At the r2SCAN+rVV10 level, the (010) surface of Ba3Sr4O7 (space group Immm) shows an E_surf of 0.6 J/m^2.

At the r2SCAN level, the (201) surface of Ag2VO2(PO4) (space group C2/m) (remark: the crystal distorts in a learned potential) shows an electron affinity at the semilocal level of 4.69 eV and a semi-local DFT ionization potential (IP) of 6.84 eV.

According to r2SCAN, HfNbB4 (space group Immm) has a mean atomic volume of 10 Å^3/atom.

According to RPBE, the (11-20) surface of PdPtBi2 (space group P-3m1) has an energy of hydrogen adsorption with the revised Perdew–Burke–Ernzerhof (RPBE) functional of -0.10 eV.

At the r2SCAN+rVV10 level, In7AlP8 (space group F-43m) shows a mean atomic volume of 25 Å^3/atom.

At the r2SCAN level, NdCoSi2 (space group Cmcm) shows a modulus of rigidity (G) of 68 GPa and a Young's modulus of 172 GPa.

According to r2SCAN, a neutral N vacancy (V_N) in Zr3AgN (space group Pm-3m) has a net magnetic moment of the vacancy supercell relative to the pristine supercell of 0.00 μB.

According to r2SCAN, VMo12Si23 (space group P1) has a mass per unit volume of 6.36 g/cm³, a formation energy ΔEcp relative to the most competing phases of 68 meV atom⁻¹, a cohesive energy of 5.40 eV atom⁻¹ and a N(EF) of 0.11 per eV per atom.

At the r2SCAN+U+rVV10 level, orthorhombic perovskite calcium titanate shows a mean atomic volume of 11 Å^3/atom. Experimentally, it has a volume of 11.17 Å³/atom (diffraction).

At the r2SCANh level, Ba5BiIr4O18 (space group P1) shows a calculated bandgap energy of 1.4 eV.

At the the study of adsorption in HSE06 (starting from r2SCAN's structures) level, the (10-1) surface of ThTi2O6 (space group C2/m) (slab: large) shows an OH adsorption energy (HSE06) of 1.749 eV.

According to LDA, Zr5O2N (space group C2/c) has a mass per unit volume of 7.28 g/cm³, a formation energy ΔEcp relative to the most competing phases of 48 meV atom⁻¹ and a N(EF) of 0.45 per eV per atom.

At the PBEsol level, TiW7 (space group Im-3m) shows a compression modulus of 298 GPa.

According to r2SCAN, RuBe7Ge8As16 (space group P1) has a formation energy of -0.2 eV atom⁻¹.

According to r2SCAN, GdMg2Ru (space group Cmcm) has a formation energy of -0.1 eV atom⁻¹.

According to r2SCAN, a Ge interstitial defect (Ge_i) in Sc4SiS3 (space group I4/mmm) has a difference in total cell magnetic moment (with minus without one interstitial Ge atom) of 0.00 μB.

According to r2SCAN, Sc5ZrCu4 (space group P4mm) has a compression modulus of 87 GPa.

At the r2SCAN level, NaAg7Cr8Hf8S32 (space group Fmm2) shows a magnetization M of 0.0 μB per atom.

At the r2SCAN level, the (001) surface of Ho2Ge2O7 (space group P41212) shows an E_surf of 1.2 J/m^2.

According to r2SCAN, omega-zirconium (spin polarisation off) has a calculated bandgap energy of 0.0 eV. In the lab, Zr (ω, P6/mmm) shows a band gap of 0 eV (a metal, no gap).

According to r2SCAN+rVV10, Sr2GeSe4 (space group Ama2) has a mean atomic volume of 29 Å^3/atom. In the lab, it shows a volume of 28.70 Å³/atom (diffraction).

According to G0W0 from r2SCAN (with r2SCAN's spin-orbit coupling added), SrO2 (strontium peroxide) (space group Pnma) has a smallest direct bandgap in single-shot GW (G₀W₀) with spin–orbit effects of 5.89 eV and a calculated energy of the minimum direct gap above Eg in G₀W₀ with SO coupling of 0.03 eV.

At the r2SCAN+rVV10 level, CaCu2P2 (space group I4/mmm) (temperature: 1000, phases: crystal) shows a volume of the crystal at 1000 K from ab initio molecular dynamics of 16.36 Å^3/atom.

According to HSE06, CaC2-type barium peroxide has a calculated direct band gap of 3.82 eV and a calculated electronic band gap Eg with SOC included of 3.81 eV.

At the r2SCAN+rVV10 level, Y2GaTe (space group P63/mmc) shows a mass per unit volume of 5.58 g/cm³, a formation energy ΔEcp relative to the most competing phases of 184 meV atom⁻¹, a cohesive energy of 4.58 eV atom⁻¹ and a N(EF) of 0.49 per eV per atom.

According to r2SCAN, Ti2AsS (space group P-6m2) has a site magnetic moment (max.) of 0.51 μB, a μ_0M_s of 0.24 T, an absolute value of the spin polarization at EF of 3 % and a min(E_non-FM) − EFM of 9.6 meV per magnetic atom.

At the PBEsol level, the (021) face of ScO (scandium monoxide) (space group Pmmn) shows an E_surf of 1.2 J/m^2.

According to r2SCAN, Gd12Ta3PO28 (space group C2/m) has a compression modulus of 141 GPa.

At the r2SCANh level, Ga3SiCN3 (space group Pm) shows a mean atomic volume of 11 Å^3/atom.

According to r2SCAN, La2PdCu3(211) surface (space group Pmma) has a work function of 3.2 eV.

At the r2SCAN level, ScNiGe (space group Pnma) shows a calculated bandgap energy of 0.0 eV.

According to r2SCAN, TaW (space group Fd-3m) has an average formation energy E_f for a vacancy set of 3.92 eV.